Simulation summary

tetragonal Fe3SnAl2 (P4/mmm) by r2SCAN (remark: doubtful: it relaxed to a cell whose proportions differ from the given one's by over 8%; without LO-TO splitting) → highest Γ-point phonon frequency 353 cm-1
orthorhombic cobalt monoboride (CoB) (Pnma) by MACE-MPA-0 (machine-learned potential) (remark: without LO-TO splitting) → highest Γ-point phonon frequency 658 cm-1
orthorhombic Ga3Al2As5 (Imm2) by PBEsol (remark: without LO-TO splitting) → highest Γ-point phonon frequency 359 cm-1
rhombohedral PtAl4 (R-3m) by HSE06 (remark: without LO-TO splitting) → highest Γ-point phonon frequency 381 cm-1
monoclinic dicadmium stannate (Cd2SnO4) (C2/m) by PET-OMAD-S (machine-learned potential) (remark: without LO-TO splitting) → highest Γ-point phonon frequency 619 cm-1
rhombohedral MgZn2In2O6 (R3m), +2% (11-20) biaxial strain, out-of-plane dimension fixed by PBEsol (remark: without LO-TO splitting) → highest Γ-point phonon frequency 665 cm-1
zinc blende boron nitride by r²SCAN+rVV10 (remark: without LO-TO splitting) → highest Γ-point phonon frequency 1047 cm-1; vs measured: highest zone-centre phonon = 1056 cm⁻¹ (zinc blende (cubic), Raman scattering)
tetragonal CsRbGeCl4 (I4mm), uniaxial strain ∥ [110]: +2% by LDA (remark: without LO-TO splitting) → highest Γ-point phonon frequency 216 cm-1
monoclinic TaPt5 (C2/m), (001) in-plane biaxial strain of +3% by PBEsol (remark: without LO-TO splitting) → highest Γ-point phonon frequency 182 cm-1
monoclinic Ba4SiGeTe4Se4 (Pm) by MACE-MPA-0 (machine-learned potential) (remark: without LO-TO splitting) → highest Γ-point phonon frequency 398 cm-1
trigonal Mg3Mn3Se4Te2 (P3m1) by PBEsol (remark: not the ground state; without LO-TO splitting) → highest Γ-point phonon frequency 288 cm-1
anatase hafnium(IV) oxide, pressurized to 12 GPa by optB88-vdW (remark: without LO-TO splitting) → highest Γ-point phonon frequency 709 cm-1; vs measured: HfO2 (P21/c) at ambient pressure: highest zone-centre phonon = 773 cm⁻¹ (Raman scattering)
orthorhombic Cs3RbBr4 (Cmmm), uniaxial strain ∥ [001]: +3% by PBEsol (remark: without LO-TO splitting) → highest Γ-point phonon frequency 85 cm-1
tetragonal ScNb2Mn3 (P4/mmm) by HSE12s (remark: doubtful: the run may have ended in a false, metastable or unconverged electronic or spin state; without LO-TO splitting) → highest Γ-point phonon frequency 294 cm-1
tetragonal silver zinc phosphate (AgZnPO4) (I-4), +1.6% (001) biaxial strain, out-of-plane dimension fixed by PBEsol (remark: without LO-TO splitting) → highest Γ-point phonon frequency 973 cm-1
KNbO3 (Amm2), +1.2% biaxial strain in the (001) plane by r2SCAN (remark: without LO-TO splitting) → highest Γ-point phonon frequency 590 cm-1; vs measured: unstrained KNbO3 (orthorhombic perovskite, Amm2): highest zone-centre phonon = 600 cm⁻¹ (ceramic, 300 K, Raman)